Simulation summary

| Crystal | Space group | System | Theory | Volume [Å³ per atom] | lab value |
|---|---|---|---|---|---|
| ZrB | R-3m | - | r2SCAN | 13.9 | - |
| Gd11Al20SbO48 | F222 | - | r2SCAN | 11.1 | - |
| Ag2GaAlS4 | I-4 | - | r2SCAN | 21.4 | - |
| LiMnW2O8 | C2/c | - | r2SCAN+U | 10.8 | - |
| Bi2O2(SO3) | Pc | - | r2SCAN+rVV10 | 15.4 | - |
| TiIn | P4/mmm | - | r2SCAN+rVV10 | 18.9 | - |
| Mg4ZnAl3Cr4S16 | P2/m | - | HSE06 | 18.9 | - |
| YGa | Cmcm | without spin polarization | r2SCAN+rVV10 | 23.7 | YGa (Cmcm): volume 23.79 Å³/atom (diffraction) |